Computed values

When Sc2AlN3 [Immm] (+3% biaxial strain in the (001) plane) is calculated with DFT-PBEsol (remark: without LO-TO splitting), the highest optical phonon frequency at Γ is 597 cm-1. When PbZnTe2 [R-3m, rhombohedral] is calculated with DFT (LDA), the mean atomic volume is 27.4 Å^3/atom. When WMoSi2C4 [P3m1] (P3m1 order with 10% unlike pairs) is calculated with SevenNet-l3i5 (machine-learned potential), the E_form is 0.16 eV atom⁻¹. When BiSb3Se2Te4 [Cm, monoclinic] is calculated with DFT-PBEsol, the mean atomic volume is 30.5 Å^3/atom. When Cu2InScO4 [P2/m, monoclinic] is calculated with PW91, the me* is 0.62 m0. We ran revPBE on InScN2 [P-4m2, tetragonal] (biaxially strained by +1% in the (001) plane) and found that its calculated direct band gap is 2.063 eV. When WMoGe2Si2 [Cm] (-3% biaxial strain in the (010) plane) is calculated with SevenNet-l3i5 (machine-learned potential), the mean atomic volume is 14.2 Å^3/atom. When NaCl-type NaH (biaxially strained by +0.5% in the (001) plane) is calculated with HSE06@PBE, the calculated direct band gap is 5.790 eV. When a sheet of SnP2S6 is calculated with GLLB-SC, the calculated direct band gap is 2.745 eV. We ran r²SCAN+D3(BJ) on Ge7Sn [Amm2] and found that its E_form is 0.04 eV atom⁻¹. We ran DFT-PBE on TiSiC2 [P3m1, trigonal] and found that its a-axis lattice constant is 3.249 Å, its lattice constant c is 5.158 Å, its ρ_calc is 3.521 g/cm^3, its average distance from each atom to its closest neighbor is 1.926 Å, its minimum first-shell distance around C is 1.889 Å and its d_max from C to its first coordination shell is 2.123 Å. We ran PET-MAD-S 1.6 (machine-learned potential) on a sheet of MoSTe (+3% biaxial strain in its plane) and found that its strain energy Es is 22.17 meV per atom and its avg. in-plane σ2D (tension > 0) is 3.459 N/m. When Ta2O5 [Pmm2, orthorhombic] (shear strain of +1.5% between the [001] and [100] directions) is calculated with DFT-r2SCAN, the hole eff. mass (directional harmonic avg.) is 1.812 m0, the strain energy Es is 0.671 meV per atom and the τ is 1.145 GPa. We ran DFT-r2SCAN on ZrHfO4 [P2_1/c, monoclinic] (ε_[001] = -2.25%, uniaxial) and found that its strain energy Es is 3.604 meV per atom and its applied uniaxial stress (σ > 0 for tension) is -3.966 GPa. When SrO2 [I4/mmm, tetragonal] is calculated with DFT-PBE (remark: without LO-TO splitting), the highest optical phonon frequency at Γ is 891 cm-1. In experiments on SrO2 (I4/mmm), the highest zone-centre phonon is 865 cm⁻¹ (powder, Raman). We ran DFT-r2SCAN on CoRh4Al5 [P4/m, tetragonal] (at p = 20 GPa) and found that its mean atomic volume is 12.0 Å^3/atom. When ScVF6 [P-31m, trigonal] is calculated with DFT-HSE06, the calculated band-gap energy is 0.00 eV. We ran DFT-PBEsol on γ-P3N5 (ε_[001] = -3.6%, uniaxial) and found that its strain energy Es is 7.445 meV per atom and its applied uniaxial stress (σ > 0 for tension) is -7.063 GPa. We ran RPBE on Co2Ni2PtSi3 [Pm, monoclinic] and found that its mean atomic volume is 12.7 Å^3/atom. We ran GFN1-xTB (tight binding) on anatase TiO2 [I41/amd] (-1% biaxial strain in the (100) plane) and found that its strain energy Es is 0.784 meV per atom and its average in-plane normal stress (+ tensile, − compressive) is -1.286 GPa. We ran DFT-PBEsol on NiRu [R-3m, rhombohedral] (biaxially strained by +2.4% in the (0001) plane) and found that its calculated band-gap energy is 0.00 eV. When VTiSi [F-43m, cubic] is calculated with MACE-MPA-0 (machine-learned potential) (remark: doubtful: the cell is unstable against strain in DFT), the B0 is 112 GPa. When K2SnTe3 [Cmce, orthorhombic] (-2.25% (010) biaxial strain, out-of-plane dimension fixed) is calculated with DFT-PBE, the average distance from each atom to its closest neighbor is 3.037 Å, the minimum first-shell distance around Sn is 2.768 Å and the d_max from Sn to its first coordination shell is 2.859 Å. When SnSi4C3Ge2 [R3m, rhombohedral] (at p = 3 GPa) is calculated with PET-OMat-S (machine-learned potential), the mean atomic volume is 15.2 Å^3/atom.